Simulation summary

Task: estimate the vdW-DF-cx result for the (010) face of ordered TiNiGe₀.₅Si₀.₅ (Pmc2₁) (7.0 Å film) (remark: doubtful: it includes the strain energy of another functional's geometry).
Answer: γ_surf 2.69 J/m2

Task: estimate the DFT (r2SCAN) result for neutral antisite Al on the As sublattice (Al_As) (next to 3 Al and 1 In) in ordered In₀.₅Al₀.₅P₀.₅As₀.₅ (R3m) (32-atom cell, from the pure elements) (remark: doubtful).
Answer: formation enthalpy 3.44 eV

Task: estimate the hybrid DFT (HSE06) result for the (010) face of ordered In₀.₄Ga₀.₂Al₀.₄As (Imm2) (6.2 Å film).
Answer: E_vac − E_CBM 4.66 eV

Task: estimate the vdW-DF3-opt2 result for Zn substituting for Cu (7-fold site) in YCu3P2 (P-3m1) (16.7% Zn).
Answer: density of states within about 0.4 eV of the Fermi energy 0.245 states/eV per atom

Q: What does MACE-MPA-0 (machine-learned potential) give for ordered Sn₀.₅Ge₀.₅Si₂N₄ (Pm)?
A: The speed of sound (longitudinal, polycrystalline) is 8.078 km s⁻¹, the transverse elastic wave velocity in the polycrystal is 4.370 km s⁻¹ and the Θ_D (elastic) is 637.2 K.

Task: estimate the DFT (LDA) result for As replacing O (As_O) (site 3 of 4) in strontium bismuth oxide (SrBi₂O₄) (C2/m) (1 in 16).
Answer: total spin magnetic moment of the cell 1 μB and maximum atom-resolved spin moment 0.312 μB

Task: estimate the LAK result for ScHf6N8 (Fm-3m).
Answer: density of states within about 0.4 eV of the Fermi energy 0.149 states/eV per atom

Task: estimate the HISS result for a (001)-oriented film of intermetallic HfCoAl₂ (about 13 Å thick (on the ordered crystal's own axes), with In for the outermost Al).
Answer: work function Φ 3.78 eV

Q: What does MACE-MPA-0 (machine-learned potential) give for intermetallic La₂Co₃Ir₃Rh₄ (Imm2)?
A: The formation energy from the elements is -0.25 eV/atom.

Task: estimate the HISS+SOC result for the (100) face of BiBrCa₄Te₂ (I4/mmm) (12.5 Å film).
Answer: calculated electronic band gap 1.81 eV

Task: estimate the DFT-PBEsol result for Sb replacing Nb (Sb_Nb) in fergusonite lanthanum niobate (1 in 4) (remark: doubtful: the cell's symmetry or starting geometry may have kept it from a lower structure).
Answer: unit-cell parameter a 7.584 Å, b lattice parameter 11.51 Å, lattice parameter c 5.364 Å and mean dopant-site bond length (CN = 4) 1.899 Å

Task: estimate the DFT (r2SCAN) result for intermetallic V₆MoMn (Cmmm).
Answer: volume 13.1 Å^3/atom

Q: What does DFT-PBEsol give for the (112̄0) face of CuGePS (R3m) (5.6 Å film)?
A: The γ_surf is 0.72 J/m2.

Task: estimate the r²SCAN+SOC result for the (101̄0) face of intermetallic MgYAl (P6̄2m) (19.0 Å film).
Answer: density of states within about 0.2 eV of the Fermi energy 0.545 states/eV per atom

Q: What does optB88-vdW give for intermetallic CaY₂Pd (P4/mmm)?
A: The density of states within about 0.4 eV of the Fermi energy is 1.175 states/eV per atom.

Q: What does DFT-PBEsol give for the (0001) face of cesium thorium iodide (Cs₂ThI₆) (P3̄m1) (13.7 Å film)?
A: The valence band maximum below the vacuum level is 5.85 eV.

Task: estimate the DFT (r2SCAN) result for nickel silver fluoride (NiAgF₂) (R3̄m).
Answer: unit-cell parameter a 2.950 Å, lattice parameter c 24.66 Å, density 5.483 g/cm³, average nearest-neighbour interatomic distance 2.234 Å and minimum atomic pair distance r_min 1.995 Å

Task: estimate the DFT (r2SCAN) result for the (100) face of rubidium copper oxide (RbCuO₂) (C2/c) (15.9 Å film).
Answer: calculated electronic band gap 0.63 eV

Task: estimate the DFT-PBEsol result for the (110) face of intermetallic HfZn₂Ga₂ (Cmcm) (7.6 Å film).
Answer: calculated electronic band gap 0.00 eV

Q: What does HISS give for lutetium palladium silicide (LuPd₂Si₂) (I4/mmm)?
A: The density of states within about 0.4 eV of the Fermi energy is 0.363 states/eV per atom.

Q: What does DFT (r2SCAN) give for potassium difluoroiodate (Pca2₁)?
A: The volume is 17.5 Å^3/atom.
Measurements on KIO2F2 (Pca21) find a volume of 17.53 Å³/atom (diffraction).

Q: What does hybrid DFT (HSE06) give for the (100) face of calcium cobalt silicide (CaCo₂Si₂) (I4/mmm) (5.8 Å film) (remark: doubtful: it includes the strain energy of another functional's geometry)?
A: The γ_surf is 2.04 J/m2.

Q: What does DFT-PBEsol give for ordered BaCu₂Te₀.₇₅Se₁.₂₅ (Pm)?
A: The hole conductivity effective mass (directional harmonic mean) is 0.265 m₀ and the enthalpy of mixing ΔH_mix from the Pnma end members BaCu₂Te₂ and BaCu₂Se₂ is 19.52 meV per atom.

Task: estimate the r²SCAN+SOC result for intermetallic Y₄Au₃Al (Pmm2).
Answer: density of states within about 0.4 eV of the Fermi energy 0.741 states/eV per atom

Task: estimate the mBJ result for Ga substituting for Ge in GeSi4C4Sn (I-4) (1 in 4).
Answer: total spin magnetic moment of the cell 1 μB and maximum atom-resolved spin moment 0.162 μB

Task: estimate the DFT (r2SCAN) result for ScZnSn (Pnma).
Answer: density of states within about 0.4 eV of the Fermi energy 0.497 states/eV per atom

Task: estimate the DFT-PBEsol result for magnesium gold nitride (Mg₃AuN) (Pm3̄m).
Answer: density of states within about 0.4 eV of the Fermi energy 0.311 states/eV per atom

Q: What does DFT (r2SCAN) give for GePb₂Se₂Te (C2/m)?
A: The calculated electronic band gap is 0.44 eV.

Task: estimate the DFT (r2SCAN) result for HfCr3Zn2N2 (Cm).
Answer: calculated electronic band gap 0.00 eV

Task: estimate the HSE06+D3 result for a two-dimensional structure of ordered GaTe₀.₃₇₅Se₀.₆₂₅ (Cm) (2 layers).
Answer: calculated electronic band gap 1.98 eV

Q: What does DFT (r2SCAN) give for Cl replacing Se (Cl_Se) (next to 2 Mn) in cesium gadolinium manganese selenide (CsGdMnSe₃) (Cmcm) (1 in 18) (remark: not the ground state)?
A: The substitutional energy is 0.43 eV.

Task: estimate the rev-vdW-DF2 result for K replacing Sr (K_Sr) in intermetallic SrMg₆Al₂ (P4/mmm) (1 in 4) (remark: doubtful: it includes the strain energy of another functional's geometry).
Answer: substitutional energy 1.39 eV